Computed values

crystal  symmetry  case  functional  remark  result  experiment
Ca2HfS4 (calcium hafnium sulfide)  I4/mmm  -  r2SCAN  -  calculated band gap 0.3 eV  -
V2O5  P-1  +1% uniaxial strain along [100]  HSE06+D3(BJ)  -  lowest optical phonon at the zone centre (negative if imaginary) 76.74 cm⁻¹  -
CuAu-ordered copper gallium disulfide  P-4m2  -  LDA  -  volume 18 Å³ per atom  CuGaS2 (I-42d): volume 18.75 Å³/atom (diffraction)
Ca3Mg2Cu2As4 (calcium magnesium copper arsenide)  P-3m1  -  TASK  -  mean electron mass 0.44 electron masses  -
Hf3CN2  Immm  -  PET-OMAD-S (machine-learned potential)  -  lowest optical phonon at the zone centre (negative if imaginary) 138.1 cm⁻¹  -
Zn6Se2TeS3  P1  -  r2SCAN  -  hole mass (harmonic mean over directions) 0.362 m_e; shear modulus (Hill average) 31.69 GPa; Young's modulus (Hill average) 82.23 GPa; highest zone-centre vibration of the computed cell 313.2 cm⁻¹; energy of mixing from Zn3SeTe2 and Zn3SeS2 in the Cc structure 20.71 meV/atom; Poisson's ratio (Hill average) 0.297  -
In2Al2NP3  Amm2  -  PBEsol  -  energy of formation -0.3 eV per atom  -
InGaAlSb3 (indium gallium aluminum antimonide)  C222_1  -  PET-OMAD-S+D3(BJ) (machine-learned potential)  -  energy of formation 0.0 eV per atom  -
intermetallic Mo2CuRh  P4/mmm  -  PBEsol  -  resistivity times mean free path, ρλ (mean over directions) 6.501 10⁻¹⁶ Ω m²; resistivity times mean free path, ρλ (in the basal plane) 6.898 10⁻¹⁶ Ω m²; resistivity times mean free path, ρλ (along c) 5.830 10⁻¹⁶ Ω m²; Poisson's ratio (Hill average) 0.337  -
K2NiF4-type Sr2VO4  -  +1% biaxial strain in the (001) plane  PET-OMat-S (machine-learned potential)  -  volume 14 Å³ per atom  unstrained Sr2VO4 (I4/mmm): volume 13.22 Å³/atom (diffraction)
MoFe3Si2 (molybdenum iron silicide)  P4/mmm  +1.6% uniaxial strain along [001]  HISS  -  calculated band gap 0.0 eV  -
ZnCd3STe3  Cm  -  r2SCAN  -  hole mass (harmonic mean over directions) 0.247 m_e; highest zone-centre vibration of the computed cell 272.7 cm⁻¹; energy of mixing from Zn4STe3 and Cd4STe3 in the I-42m structure 3.939 meV/atom  -
Rh2CdIn  P4/mmm  -  PET-OMat-S (machine-learned potential)  without LO-TO splitting  top optical phonon 181 cm⁻¹  -
Cs3RbAuBr3 (cesium rubidium gold bromide)  Amm2  -  r2SCAN  -  mean distance from Rb to its 6 nearest neighbours 3.544 Å  -
intermetallic MgScTi  P3m1  -  optPBE-vdW  -  volume 21 Å³ per atom  -
AgAlS2 (silver aluminium sulfide)  R-3m  +2% biaxial strain in the (0001) plane  PBEsol  -  volume 20 Å³ per atom  unstrained AgAlS2 (P3m1): volume 18.14 Å³/atom (diffraction)
Cs2TeO4 (cesium tellurate)  I4/mmm  -  PBEsol  doubtful: it relaxed to a cell whose proportions differ from the given one's by over 8%  bulk modulus 42 GPa  -
Lu2O2Te  P-3m1  on the lattice of Lu2O2Se  r2SCAN  doubtful  mean electronic relative permittivity 6.337; long-wavelength refractive index (mean over directions) 2.517  -
Pb2SSe  R-3m  -  revPBE0  -  calculated smallest direct gap 1.464 eV  PbS0.5Se0.5 (alloy, Fm-3m): band gap 0.33 eV (300 K)
SC16 gallium(III) arsenide  -  +0.75% biaxial strain in the (111) plane  HISS  -  volume 21 Å³ per atom  unstrained GaAs (F-43m): volume 22.59 Å³/atom (diffraction)
Nb2PdC (niobium palladium carbide)  R-3m  -  r2SCAN  -  energy of formation -0.5 eV per atom  -
FeAs2O  Pmc2_1  -2.4% uniaxial strain along [100]  HSE06+D3(BJ)  -  net moment 0.0 μB per atom  -
WMoO6  R3m  -  r2SCAN  doubtful  hole mass (harmonic mean over directions) 1.692 m_e  -
RaAl2Br6 (radium aluminum bromide)  R3  -  LAK  doubtful  hole mass (harmonic mean over directions) 2.109 m_e  -
GeTe (germanium monotelluride)  P3m1  -  r2SCAN+rVV10  -  lowest optical phonon at the zone centre (negative if imaginary) 165.6 cm⁻¹  -
Zn6HgS6Se  R3m  -  Stillinger-Weber (force field)  -  shear modulus (Hill average) 25.64 GPa; Young's modulus (Hill average) 69.60 GPa; elastic constant C11 117.3 GPa; elastic constant C12 61.61 GPa; elastic constant C13 62.24 GPa; elastic constant C33 124.1 GPa  -
ordered RuAl0.75In2.25  P1  +1.2% biaxial strain in the (001) plane  SevenNet-l3i5 (machine-learned potential)  -  volume 22 Å³ per atom  -
B2PSb  R3m  +2% uniaxial strain along [11-20]  PBEsol  -  energy relative to the unstrained cell 4.525 meV/atom; uniaxial stress, positive in tension 4.734 GPa  -
ordered Ir2NiAl0.5In2.5  I4/mmm  -  HSE06  -  calculated band gap 0.0 eV  -
ordered Mg0.25Cd0.5Zn0.25O  Amm2  -  PBEsol  -  bulk modulus 117 GPa  -
Li2Mg2TlGaO6  C2  +1.5% biaxial strain in the (001) plane, other dimensions held  LDA  -  calculated band gap 1.6 eV  -
HfZrTiN3 (hafnium zirconium titanium nitride)  P-6m2  -  PBEsol  -  bulk modulus 273 GPa  -